Computed values

## rutile-type nickel fluoride
r²SCAN+U results
shear modulus: 44 GPa
Young's modulus E: 118 GPa
lab value: shear modulus = 45.9 GPa

## ordered Hf₀.₅Zr₀.₅N (No. 194), non-spin-polarized
r2SCAN meta-GGA results
calculated bandgap: 0.00 eV

## tungsten manganese boride WMnB₂ (No. 119)
r2SCAN meta-GGA results
calculated bandgap: 0.00 eV

## yttrium beryllium zirconium nitride YBeZrN₃ (No. 63)
r2SCAN meta-GGA results
average volume per atom: 11.7 Å³ per atom

## CaSeO4 (I41/a)
diffusion Monte Carlo on cohesion (with LDA's fixed nodes, against r²SCAN) results
DMC correction to the cohesive energy: -0.06 eV/atom

## strontium iron tungstate (No. 12)
r²SCAN+U results
site magnetic moment (max.): 3.45 μ_B
magnetic polarization J: 0.00 T
FM stabilisation energy against the most favourable competing order: -11 meV per magnetic atom
lab value: Sr2FeWO6 (P21/c): ordered moment = 3.86 μB (for Fe, 10 K, neutron powder diffraction)

## calcium hafnium nitride CaHfN₂ (No. 194)
HSE06 hybrid DFT results
calculated bandgap: 1.68 eV

## LiCaN (P4/nmm)
r2SCAN meta-GGA results
total magnetic moment per atom: 0.00 μB per atom

## lithium barium chloride LiBaCl₃ (No. 167)
PBE0 results
E_form: -2.42 eV/atom

## Ra2OSe (Pmmn), species: O2 Se
r2SCAN meta-GGA results
O₂ release energy: 10.11 eV per molecule
first-step weight loss due to O₂ release: 2.9 %
reaction energy for release of solid selenium: 4.49 eV per Se atom
relative mass loss Δm/m_0 for the first Se removal step: 14.4 %

## sodium fluoride (No. 194)
r2SCAN meta-GGA results
total magnetic moment per atom: 0.00 μB per atom

## Ti2Bi (I4/mmm)
r2SCAN meta-GGA results
calculated bandgap: 0.00 eV

## AgMn2FeTe4 (P-4m2)
r2SCAN meta-GGA results
total magnetic moment per atom: 0.62 μB per atom

## NaBaP (P63/mmc)
HSEsol results
total magnetic moment per atom: 0.00 μB per atom

## lead thorium oxide PbThO₃ (No. 221)
r2SCAN meta-GGA results
total magnetic moment per atom: 0.00 μB per atom

## TiSmO₃Cl (No. 12)
r2SCAN meta-GGA results
average volume per atom: 15.6 Å³ per atom
lab value: volume = 15.44 Å³/atom (diffraction)